Simulation summary

* monoclinic TlBi3Te2I6 [C2]: r2SCAN+rVV10 mean atomic volume 42 Å^3/atom
* monoclinic Sr2Ca2Dy2NiAl2O11 [C2/m]: r2SCAN meta-GGA mean atomic volume 12 Å^3/atom
* tetragonal Li5ZnSi2 [I-42d]: r2SCAN meta-GGA mean atomic volume 14 Å^3/atom
* orthorhombic Cs4OCl2 [Cmmm]: r2SCAN+rVV10 mean atomic volume 44 Å^3/atom
* LaYBeSiO6 [P4/nmm]: HSE06 hybrid DFT mean atomic volume 10 Å^3/atom
* cubic ZrSi [F-43m]: r2SCAN+rVV10 mean atomic volume 28 Å^3/atom; vs observed: ZrSi (Cmcm): volume = 17.49 Å³/atom (diffraction)
* rhombohedral LaCuO3: r2SCAN+U mean atomic volume 12 Å^3/atom; vs observed: volume = 11.54 Å³/atom (diffraction)
* cubic TaNb6Al [Pm-3]: r2SCAN meta-GGA mean atomic volume 18 Å^3/atom
* orthorhombic Al3B8 [Fmmm]: DFT (PBEsol) mean atomic volume 9 Å^3/atom
* rhombohedral AgCrS2 [R3m]: r2SCAN meta-GGA mean atomic volume 18 Å^3/atom; vs observed: volume = 18.11 Å³/atom (diffraction)
* tetragonal Ta5Re4Ni [P4/m]: r2SCAN meta-GGA mean atomic volume 16 Å^3/atom
* tetragonal TlCuO [I4/m]: r2SCAN+U mean atomic volume 20 Å^3/atom
* monoclinic Cs2Co2PtTe6 [P2_1/c]: DFT (PBEsol) mean atomic volume 31 Å^3/atom
* orthorhombic perovskite CdTiO3 [Pnma]: r2SCANh mean atomic volume 11 Å^3/atom; vs observed: CdTiO3 (Pna21): volume = 11.03 Å³/atom (diffraction)
* PdSnS [P213]: r2SCAN+rVV10 mean atomic volume 19 Å^3/atom
* hexagonal Mo2Os2N [P-6m2]: vdW-DF-cx mean atomic volume 13 Å^3/atom
* orthorhombic PbSn2TeSe2 [Pnma]: r2SCAN+rVV10 mean atomic volume 29 Å^3/atom
* orthorhombic Sc3Se4 [Cmmm]: r2SCAN+rVV10 mean atomic volume 22 Å^3/atom
* tetragonal Mg5Ag2Sb4 [P-42m]: r2SCAN meta-GGA mean atomic volume 27 Å^3/atom
* cubic SrGeO3: HSE06 hybrid DFT mean atomic volume 11 Å^3/atom; vs observed: SrGeO3 (C2/c): volume = 15.91 Å³/atom (293 K, diffraction)
* orthorhombic ErSi [Pnma]: r2SCAN+rVV10 mean atomic volume 21 Å^3/atom; vs observed: ErSi (Cmcm): volume = 20.49 Å³/atom (diffraction)
* hexagonal SrMg3Cd2 [P6/mmm]: r2SCAN meta-GGA mean atomic volume 26 Å^3/atom
* orthorhombic Cs2CaO2 [Pna2_1]: r2SCAN meta-GGA mean atomic volume 25 Å^3/atom
* Nd2MnN2 [I4/mmm]: SCAN mean atomic volume 17 Å^3/atom
* NaBi2 [Cmmm]: r2SCAN+rVV10 mean atomic volume 29 Å^3/atom
* Rh13Al2 [P-1]: r2SCAN meta-GGA mean atomic volume 14 Å^3/atom
* cubic AlSCl [P2_13]: r2SCAN meta-GGA mean atomic volume 26 Å^3/atom
* cubic LiFeAl4O8 [F-43m]: r2SCAN+U mean atomic volume 9 Å^3/atom
* tetragonal Th2Ta2ON4S2 [I4/mmm]: r2SCAN meta-GGA mean atomic volume 17 Å^3/atom
* tetragonal Sr3GeO5 [P4/ncc]: r2SCAN meta-GGA mean atomic volume 15 Å^3/atom
* trigonal Bi2Te [P-3m1]: r2SCAN meta-GGA mean atomic volume 34 Å^3/atom
* KBaSr2Sc2W2O12 [P-4m2]: r2SCAN+rVV10 mean atomic volume 13 Å^3/atom